Formula; Symmetry; System; Theory; Remark; Result; measured
orthorhombic ordered Ta0.5Nb0.5As0.5P0.5; No. 44; under uniaxial strain of +0.8% in the [010] direction; DFT (r2SCAN); -; "lattice constant a 3.355 Å; lattice constant b 3.442 Å; lattice constant c 11.55 Å; density 9.453 g/cm³; mean distance to the nearest neighbour 2.557 Å; shortest distance from Ta to its first shell of neighbours 2.566 Å"; -
Zn7S2Se5; R3m; -; DFT (PBE); -; "lattice constant a 3.998 Å; lattice constant c 68.58 Å; density 4.810 g/cm³; mean distance to the nearest neighbour 2.431 Å"; -
monoclinic ordered YSc0.5In0.5N2; No. 10; under biaxial strain of -0.8% in the (001) plane; DFT (PBEsol); -; "lattice constant a 5.698 Å; lattice constant b 3.318 Å; lattice constant c 5.834 Å; density 6.315 g/cm³; mean distance to the nearest neighbour 2.320 Å; shortest distance from N to its first shell of neighbours 2.293 Å"; -
monoclinic ordered Mg0.5Cd0.25Hg0.25Te; No. 8; -; DFT (PBEsol); -; "lattice constant a 15.16 Å; lattice constant b 4.585 Å; lattice constant c 7.886 Å; density 5.366 g/cm³; mean distance to the nearest neighbour 2.790 Å; β of the conventional cell 100.2 °"; -
tetragonal H4ScNF4; No. 140; 6 GPa; r2SCAN+D3(BJ); doubtful; "lattice constant a 5.301 Å; lattice constant c 12.74 Å; change in volume -9.728 %"; -
orthorhombic WP; -; under biaxial strain of +1.5% in the (001) plane; DFT (PBE); -; "lattice constant a 5.842 Å; lattice constant b 3.319 Å; lattice constant c 6.179 Å; density 11.91 g/cm³; mean distance to the nearest neighbour 2.482 Å; shortest distance from P to its first shell of neighbours 2.482 Å"; "WP (MnP-type orthorhombic, Pnma): a = 5.722, b = 3.243, c = 6.211 Å (300 K, Pnma setting, powder X-ray diffraction, on the paper's own axes); unstrained WP (MnP type, Pnma): density = 12.06 g/cm³ (direct density measurement)"
rhombohedral SnZrGeSi3N8; No. 160; under uniaxial strain of +1.2% in the [0001] direction; DFT (r2SCAN); -; "lattice constant a 5.814 Å; lattice constant c 14.89 Å; density 5.472 g/cm³; mean distance to the nearest neighbour 1.911 Å; shortest distance from Ge to its first shell of neighbours 1.863 Å; longest distance from Ge to its first shell of neighbours 1.863 Å"; -
layered double perovskite Co2LaBaO6; -; -; DFT (PBE); -; "lattice constant a 3.917 Å; lattice constant c 7.655 Å; density 6.928 g/cm³; mean distance to the nearest neighbour 2.091 Å; shortest distance from Ba to its first shell of neighbours 2.770 Å; longest distance from Ba to its first shell of neighbours 2.844 Å"; a = 3.9, c = 7.716 Å (X-ray powder diffraction)
rhombohedral FeMnLa2O6; No. 148; under uniaxial strain of -1% in the [0001] direction; DFT (PBEsol); not the ground state; "lattice constant a 5.536 Å; lattice constant c 13.07 Å; density 6.957 g/cm³; mean distance to the nearest neighbour 2.027 Å; shortest distance from O to its first shell of neighbours 1.927 Å; longest distance from O to its first shell of neighbours 2.018 Å"; -
monoclinic Nb2TaN3; No. 11; under uniaxial strain of +1% in the [001] direction; DFT (r2SCAN); -; "lattice constant a 5.451 Å; lattice constant b 3.065 Å; lattice constant c 7.734 Å; density 10.52 g/cm³; mean distance to the nearest neighbour 2.189 Å; shortest distance from N to its first shell of neighbours 2.169 Å"; -
SmPr2Ni4Sn4; Immm; -; DFT (PBE); -; "lattice constant a 4.522 Å; lattice constant b 7.008 Å; lattice constant c 14.65 Å"; -
EuTiO3; I4/mcm; +2.4% biaxial strain in the (001) plane; DFT-LDA; -; "lattice constant a 5.497 Å; lattice constant c 7.657 Å; density 7.114 g/cm³; mean distance to the nearest neighbour 2.054 Å; shortest distance from O to its first shell of neighbours 1.914 Å; longest distance from O to its first shell of neighbours 1.975 Å"; "unstrained EuTiO3 (perovskite type, Pm-3m): density = 6.952 g/cm³ (X-ray cell volume); unstrained EuTiO3 (tetragonal perovskite, I4/mcm): a = 5.519, c = 7.816 Å (100 K, high-resolution powder x-ray diffraction)"
orthorhombic SnS; No. 44; under biaxial strain of -1.2% in the (010) plane; rev-vdW-DF2; -; "lattice constant a 4.062 Å; lattice constant b 5.826 Å; lattice constant c 4.070 Å; density 5.199 g/cm³; mean distance to the nearest neighbour 2.875 Å; shortest distance from S to its first shell of neighbours 2.875 Å"; unstrained SnS (Pnma): density = 5.08 g/cm³ (288 to 298 K)
hexagonal ordered CrP0.5As0.5; No. 187; -; DFT (PBE); -; "lattice constant a 3.520 Å; lattice constant c 5.563 Å; density 5.838 g/cm³; mean distance to the nearest neighbour 2.444 Å; shortest distance from As to its first shell of neighbours 2.501 Å; longest distance from As to its first shell of neighbours 2.501 Å"; -
orthorhombic VY3B7; No. 63; -; DFT (PBE); -; "lattice constant a 3.438 Å; lattice constant b 15.93 Å; lattice constant c 9.418 Å"; -
tetragonal SnPbSeTe; No. 123; -; DFT (PBE); -; "lattice constant a 4.482 Å; lattice constant c 6.303 Å; density 6.984 g/cm³; mean distance to the nearest neighbour 3.151 Å; shortest distance from Sn to its first shell of neighbours 3.151 Å; longest distance from Sn to its first shell of neighbours 3.169 Å"; -
orthorhombic NiWSi; No. 38; -; DFT (PBE); -; "lattice constant a 7.670 Å; lattice constant b 4.846 Å; lattice constant c 8.096 Å; density 11.95 g/cm³; mean distance to the nearest neighbour 2.431 Å"; -
tetragonal ZnPb2N2; No. 139; -; DFT (PBEsol); -; "lattice constant a 3.886 Å; lattice constant c 11.88 Å; density 9.396 g/cm³; mean distance to the nearest neighbour 2.014 Å"; -
orthorhombic FeTe; No. 67; under biaxial strain of +2.4% in the (001) plane; rev-vdW-DF2; -; "lattice constant a 5.310 Å; lattice constant b 5.492 Å; lattice constant c 6.171 Å; density 6.771 g/cm³; mean distance to the nearest neighbour 2.539 Å; shortest distance from Te to its first shell of neighbours 2.539 Å"; unstrained FeTe (P4/nmm): density = 6.8 g/cm³
GeS2; P42/nmc; -1.5% biaxial strain in the (001) plane; PBE+D3(BJ); -; "lattice constant a 3.431 Å; lattice constant c 10.96 Å; density 3.520 g/cm³; mean distance to the nearest neighbour 2.237 Å; shortest distance from S to its first shell of neighbours 2.237 Å; longest distance from S to its first shell of neighbours 2.237 Å"; "unstrained GeS2 (P42/nmc): a = 3.469, c = 10.975 Å (powder, Rietveld refinement); unstrained GeS2 (orthorhombic, Fdd2): density = 2.94 g/cm³ (287 K)"
Mg5Hg3S4Se4; R3m; -3% biaxial strain in the (0001) plane; DFT (PBE); -; "lattice constant a 4.080 Å; lattice constant c 84.66 Å; density 4.764 g/cm³; mean distance to the nearest neighbour 2.527 Å; shortest distance from Mg to its first shell of neighbours 2.460 Å; longest distance from Mg to its first shell of neighbours 2.595 Å"; -
GeSb2SeTe3; -; 2D sheet; DFT (PBEsol); -; "lattice constant a 4.127 Å; mean distance to the nearest neighbour 2.899 Å; height between the outermost atoms 10.85 Å; shortest distance from Sb to its first shell of neighbours 2.962 Å; longest distance from Sb to its first shell of neighbours 3.138 Å"; -
trigonal PdNi; No. 164; under uniaxial strain of -0.75% in the [1-100] direction; DFT (PBE); -; "lattice constant a 2.681 Å; lattice constant c 8.538 Å; density 10.27 g/cm³; mean distance to the nearest neighbour 2.536 Å; shortest distance from Pd to its first shell of neighbours 2.637 Å; longest distance from Pd to its first shell of neighbours 2.857 Å"; -
orthorhombic Nb2TaSrO6; No. 38; under biaxial strain of -2% in the (100) plane; DFT-LDA; -; "lattice constant a 2.949 Å; lattice constant b 11.38 Å; lattice constant c 7.143 Å; density 7.621 g/cm³; mean distance to the nearest neighbour 2.012 Å; shortest distance from O to its first shell of neighbours 1.902 Å"; -